Calculated properties

According to LDA, ordered Mg0.5Cd0.5Te in R3m, #160 (+1.5% isotropic strain within the (0001) plane) has a volume per atom of 33.2 Å³/atom. At the PBE level, GeO8Si2Sn in Cmmm, #65 shows a hole eff. mass (directional harmonic avg.) of 1.388 m_e. According to PET-OMat-S (machine-learned potential), O2Zr in P42/nmc, #137 has a volume per atom of 11.6 Å³/atom. In experiments on it, the volume is 11.16 Å³/atom (diffraction). At the PBE level, B2 RhAl in Pm-3m shows a volume per atom of 13.6 Å³/atom. At the rev-vdW-DF2 level, NbS8W3 in P-6m2, #187 shows a volume per atom of 18.3 Å³/atom. According to LDA, an isolated sheet of BiS6Sb3 has a formation enthalpy of -0.33 eV per atom. According to PBEsol, orthorhombic BCr (+0.8% isotropic strain within the (001) plane) has a volume per atom of 8.2 Å³/atom. Measurements on unstrained BCr (Cmcm) find a volume of 8.55 Å³/atom (diffraction). At the PET-OMat-S (machine-learned potential) level, Ga2Hf6W in P-62m, #189 shows a volume per atom of 20.4 Å³/atom. At the AM05 level, Ca2O6TiZr in P4/mmm, #123 shows a computed minimum direct band gap of 1.940 eV. At the AM05 level, Pd in Im-3m shows a volume per atom of 14.6 Å³/atom. In experiments on Pd (Fm-3m), the volume is 14.71 Å³/atom (diffraction). According to bond-order (force field), sphalerite TeZn (-2% isotropic strain within the (110) plane) has a volume per atom of 26.9 Å³/atom. When unstrained TeZn (F-43m) is measured, the volume is 28.22 Å³/atom (diffraction). At the PBE level, B2 ClCs (+1.5% isotropic strain within the (001) plane) shows a volume per atom of 38.0 Å³/atom. In experiments on unstrained ClCs (Pm-3m), the volume is 34.84 Å³/atom (diffraction).